[MACE-MPA-0 (machine-learned potential)] Ti2IrPtSi4 (space group Pm): V/N = 14.3 A^3/atom
[PBE+D3(BJ)] Zn8S5Se3 (space group P3m1), biaxial ε∥ = +3%, (0001) plane: V/N = 21.6 A^3/atom
[PBEsol] ZnInAlO4 (space group Imma): V/N = 11.1 A^3/atom
[MACE-MPA-0 (machine-learned potential)] LuYAl2O6 (space group R32), P = 1.5 GPa: V/N = 10.1 A^3/atom
[PBE] Ge3Si (space group R3m), biaxial ε∥ = -1.2%, (11-20) plane: V/N = 22.6 A^3/atom
[PBE] TaWCO (space group P3m1): V/N = 12.9 A^3/atom
[LDA] Sr2CuCl4I2 (space group I4/mmm) (remark: doubtful: it relaxed to a cell whose proportions differ from the given one's by over 8%): V/N = 29.7 A^3/atom
[r2SCAN] Si3Ge3N8 (space group C2): V/N = 10.4 A^3/atom
[PBE] In2NP (space group P3m1): V/N = 21.0 A^3/atom
[LDA] orthorhombic nickel monogermanide: V/N = 12.7 A^3/atom; vs experiment: volume = 13.40 Å³/atom (diffraction)
[rigid-ion Morse (force field)] Li2Ca2Mg2O5 (space group P-3m1): V/N = 10.6 A^3/atom
[EAM (force field)] FeCoNi2 (space group Pmm2): V/N = 11.1 A^3/atom